Computed values

Within HSE06+D3, Ni3(BO3)2 kotoite (remark: D3 may have made this false) is found to have a volume per atom of 8.9 A^3/atom. Measurements on it find a volume of 9.07 Å³/atom (diffraction).
Within mBJ, perovskite LaScO3 (using the r²SCAN-relaxed structure) is found to have a computed bandgap energy of 4.57 eV. As measured, it has a band gap of 6.0 eV (onset of optical conductivity).
Within HSEsol, monoclinic K4Ge(P2S6)2 [#15] is found to have a volume per atom of 26.1 A^3/atom. Experimentally, it has a volume of 25.91 Å³/atom (293 K, diffraction).
Within MS2, tetragonal Tl2Ba2CaCu2O8 [#139] is found to have a formation energy from the elements of -1.59 eV per atom.
cubic titanium nickel oxide (Ti4Ni2O) [#227] was studied in r2SCAN meta-GGA, where its cohesive energy E_coh equals 5.56 eV per atom.
α-Li2IrO3 [#12] was studied in DFT-LDA (remark: without LO-TO splitting), where its ω_max(Γ) equals 636 1/cm. In experiments on it, the highest zone-centre phonon is 640 cm⁻¹ (powder, micro-Raman).
zinc-blende AlAs [F-43m] was studied in revPBE, where its longitudinal sound speed equals 5.76 km/s, its transverse sound velocity equals 3.35 km/s and its Θ_D equals 381 K. In experiments on it, the longitudinal speed of sound is 5.7 km/s (approximate, derived from GaAs/AlAs superlattice line frequencies with elastic model, along growth axis, Raman folded acoustic phonons) and the Debye temperature is 417 K (sphalerite).
cohenite (Fe3C) was studied in revTPSS, where its net magnetization equals 1.43 μB/atom. As measured, it has a saturation moment per atom of 1.2 μB (cementite, 291 K, average per Fe atom at 18 C).
orthorhombic As2O5 [#19] was studied in r²SCANh, where its formation energy from the elements equals -1.22 eV per atom. Measurements on it find a formation enthalpy of -217.9 kcal/mol (291 K).
Within revPBE+D3, YCo3B2 [P6/mmm] is found to have an a-axis length of 4.949 Å and a unit cell dimension c of 2.966 Å. In the lab, it shows a = 5.033, c = 3.038 Å (diffraction).
monoclinic Tl2BiP2S7 [#15] was studied in vdW-DF-cx, where its computed lowest direct bandgap equals 1.99 eV.
B1 PbS was studied in revPBE (remark: negative for an imaginary frequency, though too near zero to be told from a real one), where its frequency of the q = 0 transverse optical mode equals -1.34 1/cm. Experiment gives PbS (Fm-3m) a zone-centre TO phonon of 67 cm⁻¹ (NaCl type, 77 K).
Within r2SCAN meta-GGA, calcite-type FeBO3 [R-3c] (remark: without LO-TO splitting) is found to have an ω_max(Γ) of 1216 1/cm.
Within optB88-vdW, rocksalt BaS [#225] is found to have a computed lowest direct bandgap of 2.29 eV. Experimentally, BaS (Fm-3m) has a smallest direct gap of 3.94 eV (NaCl structure, 2 K, at X).
tetrahedrite Cu12Sb4S13 was studied in revPBE, where its a-axis length equals 10.500 Å. As measured, Cu12Sb4S13 (I-43m) has a = 10.327 Å (tetrahedrite, 298 K, X-ray diffraction).
monoclinic aluminum iodide (AlI3) [#14] was studied in HSE06 hybrid DFT, where its computed bandgap energy equals 4.39 eV.
cubic CsPbCl3 [#221] was studied in vdW-DF2, where its volume per atom equals 38.9 A^3/atom. As measured, it has a volume of 35.22 Å³/atom (diffraction).
bcc Na was studied in revPBE+D3, where its volume per atom equals 33.8 A^3/atom. Experiment gives it a volume of 39.49 Å³/atom (293 K, diffraction).
Within optB86b-vdW, rutile NiF2 is found to have a local spin moment on Ni of 1.59 μB. In experiments on it, the ordered moment is 2 μB (tetragonal, for Ni, 23 K).
rocksalt KCl [#225] was studied in PBE+D3, where its c33 equals 46.1 GPa, its c44 equals 6.0 GPa and its c66 equals 6.0 GPa. Experiment gives KCl (Fm-3m) a C44 of 6.27 GPa (single crystal, 298 K, adiabatic).
Within SCAN, Tl2SnS3 [C2/m] is found to have a formation energy from the elements of -0.46 eV per atom.
orthorhombic Ag2Nb(S2)(P2S6) [#62] was studied in r²SCANh, where its volume per atom equals 21.6 A^3/atom. When Ag2Nb(S2)(P2S6) (Pnma) is measured, the volume is 20.92 Å³/atom (diffraction).
Rb2In2(Te4O10)(TeO3)2 [P-1] was studied in PBE+D3, where its formation energy from the elements equals -1.31 eV per atom.
Within HSE06+D3, orthorhombic I [Cmce] is found to have a Θ_D of 132 K. Experimentally, it has a Debye temperature of 106 K (calorimetric, heat capacity Debye fit).
orthorhombic FeSi2 was studied in revPBE, where its longitudinal sound speed equals 8.36 km/s, its transverse sound velocity equals 5.06 km/s and its Θ_D equals 714 K. Measurements on it find a Debye temperature of 618 K (β, powder, 300 to 850 K, from temperature dependence of Mössbauer absorption area, Mössbauer f-factor).
Within SCAN, cubic magnesium silicide (Mg2Si) [#225] is found to have a longitudinal sound speed of 7.99 km/s, a transverse sound velocity of 5.08 km/s and a Θ_D of 603 K. Experimentally, it has a Debye temperature of 578 K (from elastic constants, from measured elastic constants).
Within r2SCAN meta-GGA, Cs2CuCl4 [Pnma] is found to have a local spin moment on Cu of 0.58 μB.
monoclinic WO3 [P21/c] was studied in B3LYP, where its formation energy from the elements equals -2.35 eV per atom. Experiment gives it a formation enthalpy of -842.7 kJ/mol (monoclinic, 298 K).
gamma-CuI was studied in DFT (PBEsol), where its a-axis length equals 5.940 Å. Experimentally, CuI (F-43m) has a = 6.054 Å (zincblende).
Within revPBE+D3, wolframite-type MgWO4 [#13] is found to have a computed bandgap energy of 3.37 eV. As measured, it has a band gap of 4.06 eV (wolframite, monoclinic).
alpha-MnAs [#194] was studied in MS2, where its local spin moment on Mn equals 3.25 μB and its local spin moment on As equals 0.14 μB. In the lab, it shows an ordered moment of 3.5 μB (NiAs type, powder, for Mn, 130 K, magnetic form factor extrapolated to zero scattering vector, neutron diffraction) and an ordered moment of 0.23 μB (NiAs type, for As, induced, antiparallel to Mn moment, neutron diffraction).
hexagonal NbB2 was studied in HSE06 hybrid DFT, where its formation energy from the elements equals -0.81 eV per atom. In the lab, it shows a formation enthalpy of -247 kJ/mol (298 K, oxygen bomb calorimetry).